Crystal	Symmetry	System	Method	Result	measured
MnScO3	Cc, No. 9	start: HSE06	spin-polarised G0W0 from HSE06 (with PBE+U's spin-orbit coupling added)	SOC-corrected G₀W₀ bandgap (HSE06 starting point) 2.34 eV; exchange splitting of the conduction band minimum from G0W0 on top of HSE06 including spin-orbit coupling 1.81 eV; HSE06+G0W0+SOC energy of the lowest empty d level relative to the conduction band minimum 0.00 eV	-
Rb2NaFeF6	Fm-3m	-	DFT-PBE	theoretical band gap Eg 1.67 eV	-
TlPaF6	P4_2/m, No. 84	-	DFT-HSE06	theoretical minimum direct band gap 4.42 eV	-
CsKAlF5	Pmmm, No. 47	-	DFT-HSE06	theoretical band gap Eg 8.16 eV	-
Li2AgGe	R-3m, No. 166	-	DFT-r2SCAN	volume 15.2 Å³/atom	volume 15.20 Å³/atom (150 K, diffraction)
LiScZn2Sn2	P3m1, No. 156	non-spin-polarized	DFT-r2SCAN	bulk elastic modulus 63 GPa	-
Sr2CuO2I	R-3m, No. 166	-	r2SCAN+rVV10	mass per unit volume 4.67 g/cm3; signed distance to the hull of all other phases (positive above) 35 meV/atom; cohesive energy Ec 4.69 eV/atom	-
Nd2CrO4	I4/mmm, No. 139	-	r2SCAN linear response	energy width of the spin-wave dispersion from a linear-response (LR) calculation 59 meV; Weiss constant θ from linear-response Jij -497 K; magnon velocity from linear response 25.6 km/s	-